LDA run on potassium antimonide KSb in P21/c, No. 14 finished: enthalpy of formation = -0.46 eV/atom; vs expt.: formation enthalpy -82.42 kJ/mol, or -0.4271 eV/atom (298.15 K, National Bureau of Standards selected value)
HSEsol run on β-Ga2O3 in C2/m finished: enthalpy of formation = -2.05 eV/atom; vs expt.: formation enthalpy -1080 kJ/mol (298 K)
BEEF-vdW run on ZrSeS in P3m1, No. 156 finished: enthalpy of formation = -1.46 eV/atom
revPBE run on α-MgH2 in P42/mnm finished: enthalpy of formation = -0.12 eV/atom; vs expt.: formation enthalpy -74.5 kJ/mol (rutile type, 298 K)
RPBE run on Ni2NbAl in Fm-3m finished: enthalpy of formation = -0.43 eV/atom
vdW-DF-cx run on perovskite KZnF3 finished: enthalpy of formation = -2.62 eV/atom
vdW-DF2 run on Cs2AgSbCl6 double perovskite in Fm-3m finished: enthalpy of formation = -1.56 eV/atom
revTPSS run on C15 YIr2 finished: enthalpy of formation = -0.74 eV/atom; vs expt.: formation enthalpy -178 kJ/mol (give or take 0.029, by direct-synthesis calorimetry)
RPA run on B20 RuGe in P213, No. 198, at the r²SCAN equilibrium geometry finished: enthalpy of formation = -0.28 eV/atom
LDA run on Li2EuGeS4 in I-42m, No. 121 finished: enthalpy of formation = -1.31 eV/atom
LAK run on α-MoO3 in Pnma finished: enthalpy of formation = -2.14 eV/atom; vs expt.: formation enthalpy -745 kJ/mol (orthorhombic, 298 K)
revPBE run on D024 TiPd3 in P63/mmc finished: enthalpy of formation = -0.64 eV/atom; vs expt.: formation enthalpy -260 kJ/mol (powder, direct synthesis calorimetry)
rev-vdW-DF2 run on monoclinic GeP finished: enthalpy of formation = -0.01 eV/atom; vs expt.: formation enthalpy -21 kJ/mol (298.15 K)
vdW-DF2 run on Na2Ti2As2O in I4/mmm finished: enthalpy of formation = -1.33 eV/atom
revPBE+D3 run on C14 HfAl2 in P63/mmc finished: enthalpy of formation = -0.48 eV/atom
LDA run on barium titanium oxide Ba2TiO4 in P21/c, No. 14 finished: enthalpy of formation = -3.33 eV/atom; vs expt.: formation enthalpy -2243 kJ/mol
PBE run on L12 Zr3Al finished: enthalpy of formation = -0.30 eV/atom
HSE06 run on hexagonal NbSi2 finished: enthalpy of formation = -0.62 eV/atom; vs expt.: formation enthalpy -32.1 kcal/mol (298 K)
BEEF-vdW run on rutile MnF2 finished: enthalpy of formation = -2.63 eV/atom; vs expt.: formation enthalpy -190 kcal/mol (298 K)
AM05 run on B2 ScRu in Pm-3m, No. 221 finished: enthalpy of formation = -0.46 eV/atom; vs expt.: formation enthalpy -89 kJ/mol (give or take 0.023, by direct synthesis calorimetry)
r2SCANh run on NaCl-type DyAs finished: enthalpy of formation = -1.86 eV/atom; vs expt.: formation enthalpy -78.1 kcal/mol (NaCl structure)
BEEF-vdW, with its ensemble's spread run on Sm-Rh compound SmRh2 in Fd-3m, No. 227 finished: enthalpy of formation = -0.71 eV/atom; vs expt.: formation enthalpy -197 kJ/mol (by direct synthesis calorimetry)
revPBE+D3 run on NdN in Fm-3m finished: enthalpy of formation = -1.43 eV/atom; vs expt.: formation enthalpy -327 kJ/mol, or -1.69 eV/atom (rock salt)
vdW-DF2 run on cubic TiH2 finished: enthalpy of formation = -0.41 eV/atom; vs expt.: formation enthalpy -144.4 kJ/mol (powder, experimental value quoted from a compilation)
HSEsol run on TiS3 in P21/m finished: enthalpy of formation = -1.16 eV/atom
r2SCANh run on L12 ScAl3 in Pm-3m finished: enthalpy of formation = -0.49 eV/atom; vs expt.: formation enthalpy -174 kJ/mol (L12 ordered cubic, 300 K)
r2SCAN run on Pd(IO3)2 in Pbca finished: enthalpy of formation = -0.30 eV/atom
revPBE+D3 run on SrAl2O4 in P21 finished: enthalpy of formation = -3.00 eV/atom; vs expt.: formation enthalpy -554.98 kcal/mol (298 K)
PET-OMat (a learned potential that was trained on PBE), at its own relaxed structure and not DFT's run on Er-Au compound ErAu2 in I4/mmm, No. 139 finished: enthalpy of formation = -0.90 eV/atom
optB88-vdW run on Ta2NiS5 in Cmcm finished: enthalpy of formation = -1.01 eV/atom
PBEsol run on barium nickel tantalum oxide Ba3NiTa2O9 in P-3m1, No. 164 finished: enthalpy of formation = -2.81 eV/atom
rev-vdW-DF2 run on EuIr2Si2 in I4/mmm finished: enthalpy of formation = -0.97 eV/atom